- Pb<sub>4</sub>SSe<sub>2</sub>Te (space group Pmm2): GFN1-xTB (tight binding) wavenumber of the lowest-lying optical phonon at the Brillouin zone centre (negative if imaginary) 28.52 cm-1
- Nb<sub>5</sub>TaN<sub>6</sub> (space group P-6): MACE-MPA-0 (machine-learned potential) wavenumber of the lowest-lying optical phonon at the Brillouin zone centre (negative if imaginary) 103.1 cm-1
- In2SeS, sheet: MACE-MPA-0 (machine-learned potential) wavenumber of the lowest-lying optical phonon at the Brillouin zone centre (negative if imaginary) 43.97 cm-1
- Ga<sub>2</sub>SeS (space group Pmn2<sub>1</sub>): DFT (PBEsol) wavenumber of the lowest-lying optical phonon at the Brillouin zone centre (negative if imaginary) 57.05 cm-1, mean electronic dielectric constant ε<sub>∞</sub> 8.088, orientationally averaged refractive index in the long-wavelength limit 2.844; vs expt.: Ga2SeS (alloy, P63/mmc): electronic permittivity = 6.21 (single-oscillator fit of optical refractive index)
- Hg<sub>4</sub>SSe<sub>2</sub>Te (space group P3m1): Stillinger-Weber (force field) wavenumber of the lowest-lying optical phonon at the Brillouin zone centre (negative if imaginary) 29.35 cm-1
- Pb2SbCl (space group P3m1): DFT (PBE) wavenumber of the lowest-lying optical phonon at the Brillouin zone centre (negative if imaginary) 38.20 cm-1
- rhombohedral Cd2AsBr (space group R3m): SevenNet-l3i5+D3(BJ) (machine-learned potential) wavenumber of the lowest-lying optical phonon at the Brillouin zone centre (negative if imaginary) 33.53 cm-1
- Mo<sub>3</sub>TiS<sub>8</sub> (space group P-6m2): GFN1-xTB (tight binding) (remark: doubtful: it relaxed to a cell whose proportions differ from the given one's by over 8%) wavenumber of the lowest-lying optical phonon at the Brillouin zone centre (negative if imaginary) 13.20 cm-1